In experiments on unstrained Na3P (P63/mmc), the volume is 23.32 Å³/atom (165 K, diffraction).
Task: estimate the PET-MAD-S 1.6 (machine-learned potential) result for hexagonal sodium phosphide (+2% biaxial strain in the (0001) plane).
Answer: volume 23.9 Å³ per atom

Q: What does PET-MAD-S 1.6 (machine-learned potential) give for HfWMoC₂ in R3m, #160?
A: The Voigt–Reuss–Hill shear modulus is 131.8 GPa, the Hill-averaged Young's modulus is 335.2 GPa, the second-order elastic constant C11 is 405.8 GPa, the second-order elastic constant C12 is 142.7 GPa, the second-order elastic constant C13 is 171.2 GPa and the second-order elastic constant C33 is 424.4 GPa.

Experiment gives unstrained TiN (Fm-3m) a plasma energy of 7 eV.
Q: What does GGA-PBE give for titanium mononitride (+3.6% uniaxial strain along [001], other dimensions held)?
A: The electronic DOS in a window of about ±0.2 eV centered on the Fermi energy is 0.450 states/eV per atom, the average Fermi velocity is 6.665 10⁵ m/s, the free-carrier plasma energy averaged over all directions is 7.442 eV, the Drude ħω_p (ab-plane component) is 7.543 eV, the ħω_p,c is 7.234 eV and the direction-averaged ρλ is 6.142 10⁻¹⁶ Ω m².

As measured, Ru (P63/mmc) has a bulk modulus of 321 GPa (hexagonal).
Task: estimate the GGA-PBEsol result for ruthenium metal.
Answer: bulk modulus 351 GPa

Task: estimate the rev-vdW-DF2 result for AgCu₂Sn in P-6m2, #187.
Answer: volume 18.6 Å³ per atom

Task: estimate the GGA-PBEsol result for Y₂ScInN₄ in R-3m, #166.
Answer: volume 13.1 Å³ per atom

Q: What does GGA-PBEsol give for Ga₂AlN₃ in P3m1, #156 (+1% biaxial strain in the (0001) plane)?
A: The length of lattice vector a is 3.183 Å, the c is 7.687 Å, the density is 5.131 g/cm^3, the mean distance to the closest neighbouring atom is 1.926 Å, the distance from aluminum to the closest atom in its first coordination shell is 1.891 Å and the longest Al–neighbour distance in the first coordination sphere is 1.928 Å.

Experiment gives Al (Fm-3m) a plasma energy of 14.76 eV (Drude fit to measurements, epsilon infinity taken as 1) and a product of resistivity and mean free path of 7.6 10⁻¹⁶ Ω m² (single crystal, by Fuchs' model, residual resistivity against thickness).
Task: estimate the r²SCAN result for aluminum.
Answer: electronic DOS in a window of about ±0.2 eV centered on the Fermi energy 0.349 states/eV per atom, average Fermi velocity 15.40 10⁵ m/s, free-carrier plasma energy averaged over all directions 12.36 eV and direction-averaged ρλ 5.327 10⁻¹⁶ Ω m²